MgMoO6Sr2 [I4/m]
functional: r2SCAN+U
net magnetization: 0.00 μ_B/atom

Pb2PoSe [R-3m]
functional: derived from perturbation theory for the dielectric response (r2SCAN)
maximum principal refractive index n_max: 5.00
mean Born dynamical charge on Pb: 5.64 e

Ca3HgN [Pm-3m]
functional: r²SCAN
plasma energy ħω_p (r2SCAN): 3.68 eV
r2SCAN square-wire resistivity ρ (w = 8 nm, T = 300 K): 32.0 micro-ohm cm
resistivity due to phonon scattering at 77 K, calculated with Ziman's formula: 5.00 micro-ohm cm
phonon-limited temperature coefficient of resistivity α (r2SCAN, 300 K): 0.359 % per K
Drude momentum relaxation time at T = 300 K calculated with r²SCAN: 13.7 fs
r2SCAN electrical resistivity anisotropy ratio (max/min): 1

PS4Tl3 [I-43m]
functional: HSE06
V/N: 28.6 Å3/atom
observed: PS4Tl3 (Pnma): volume 26.53 Å³/atom (diffraction)

Au3Cs4Pt [P2/m]
functional: r2SCAN+rVV10, from the optical spectrum
Drude plasma frequency: 2.96 eV

MgH3SCl3 [Pm]
functional: HSE06
ΔEf: -0.92 eV/atom

Li2NiP2 [Immm]
functional: r²SCAN
V/N: 14.0 Å3/atom

α-SSn
functional: a calculation of effective masses (r2SCAN on HSE06's structure, without spin-orbit coupling)
direction-averaged hole mass: 0.54 m0
conduction-band density of states effective mass: 0.46 m0
lightest principal electron mass: 0.20 m0
maximum directional electron effective mass: 0.51 m0
splitting between the lowest and next conduction bands at the conduction band minimum: 0.93 eV
valence-band DOS effective mass: 1.20 m0
observed: hole mass 0.95 m_e (orthorhombic, density-of-states), electron mass 0.45 m_e (density-of-states, approximate)

LuCuSi [P63mc]
functional: PBEsol
ΔEf: -0.69 eV/atom

Cl2LiNa [Fd-3m]
functional: r2SCAN+rVV10
calculated density: 2.21 g cm⁻³
E_compound − E_competing phases: 15 meV per atom
cohesion energy: 3.47 eV/atom

H2RbS2Tl [Pm]
functional: r²SCAN
electron effective mass m*: 0.47 m0

BiHgLi5 [R3m], wavelength: 555, thickness: 10
functional: r²SCAN
b* color value (+ yellow, − blue): -4
chroma C*: 9
solar absorptance αs (flat surface): 49 %
daylight transmittance at a film thickness of 10 nm: 32 %
width of the hyperbolic energy window: 0.25 eV
variation of reflectance R with polarisation at 555 nm: 33 points